{"formula": "Ti₄MoSe₄", "sg": "#87", "xc": "r2SCAN meta-GGA", "B_0 [GPa]": 95}
{"formula": "OsAl", "sg": "#221", "xc": "DFT (PBEsol)", "B_0 [GPa]": 253}
{"formula": "Be₂SnGeP₄", "sg": "#82", "xc": "r2SCAN meta-GGA", "B_0 [GPa]": 84}
{"formula": "ordered Mg₀.₂₅Hg₀.₇₅S", "sg": "#215", "xc": "r2SCAN+rVV10", "B_0 [GPa]": 61}
{"formula": "Na₂CuAs", "sg": "#63", "xc": "r2SCAN+rVV10", "B_0 [GPa]": 36}
{"formula": "In₂AsSe", "sg": "#123", "xc": "r2SCAN meta-GGA", "B_0 [GPa]": 67}
{"formula": "YTa₃O₉", "sg": "#11", "xc": "r2SCAN meta-GGA", "B_0 [GPa]": 215}
{"formula": "Cu2MnTe3", "sg": "Imm2", "xc": "r2SCAN meta-GGA", "B_0 [GPa]": 52}
{"formula": "SrGe₂", "sg": "#62", "xc": "r2SCAN+rVV10", "B_0 [GPa]": 39}
{"formula": "Ni₄Zn₃Si", "sg": "#123", "xc": "r2SCAN meta-GGA", "B_0 [GPa]": 174}
{"formula": "LiScGeO4", "sg": "Pnma", "xc": "r2SCAN meta-GGA", "B_0 [GPa]": 104}
{"formula": "Mg2ScSbO6", "sg": "R3", "xc": "r2SCAN meta-GGA", "B_0 [GPa]": 172}
{"formula": "Zr₃S", "sg": "#63", "xc": "DFT (PBEsol)", "B_0 [GPa]": 129}
{"formula": "TaMoN", "sg": "#129", "xc": "DFT (PBEsol)", "B_0 [GPa]": 329}
{"formula": "MoGeSi", "sg": "#129", "xc": "r2SCAN meta-GGA", "B_0 [GPa]": 194}
{"formula": "Sr₅Cr₂N₇", "sg": "#2", "xc": "r2SCAN meta-GGA", "B_0 [GPa]": 82}
{"formula": "NiHf2N2", "sg": "P-3m1", "xc": "r2SCAN meta-GGA", "B_0 [GPa]": 137}
{"formula": "ZnMo₂O₇", "sg": "#4", "xc": "r2SCAN meta-GGA", "B_0 [GPa]": 15}
{"formula": "Zr₂Zn₃Al", "sg": "#166", "xc": "DFT (PBEsol)", "B_0 [GPa]": 119}
{"formula": "Sc₂Si", "sg": "#62", "xc": "DFT (PBEsol)", "B_0 [GPa]": 85}
{"formula": "Y₃In₂Ga₃O₁₂ garnet", "xc": "r2SCAN meta-GGA", "B_0 [GPa]": 162}
{"formula": "Li3AgGa", "sg": "P21/m", "xc": "r2SCAN meta-GGA", "B_0 [GPa]": 40}
{"formula": "Sc₂Zr", "sg": "#12", "xc": "r2SCAN meta-GGA", "B_0 [GPa]": 68}
{"formula": "W₁₇O₄₇", "sg": "#10", "xc": "r2SCAN meta-GGA", "B_0 [GPa]": 187}
{"formula": "Ba₄MnTiO₈", "sg": "#65", "xc": "r2SCAN+U", "B_0 [GPa]": 112}
{"formula": "BeSnAsP", "sg": "#9", "xc": "r2SCAN meta-GGA", "B_0 [GPa]": 73}
{"formula": "BaMnS₂", "sg": "#62", "xc": "r2SCAN meta-GGA", "B_0 [GPa]": 48}
{"formula": "DyVO₄", "sg": "#141", "xc": "r2SCAN+rVV10", "B_0 [GPa]": 151, "expt.": "bulk modulus = 118 GPa (powder, high-pressure X-ray diffraction in boron nitride)"}
{"formula": "chalcopyrite CdSnSb₂", "xc": "r2SCAN+rVV10", "B_0 [GPa]": 45}
{"formula": "MgB4", "sg": "Pnma", "xc": "r2SCAN+rVV10", "B_0 [GPa]": 165}
{"formula": "monoclinic LaPt₂Ge₂", "sg": "#14", "xc": "r2SCAN meta-GGA", "B_0 [GPa]": 136}
{"formula": "Sm₃Mg₂In", "sg": "#123", "xc": "r2SCAN meta-GGA", "B_0 [GPa]": 45}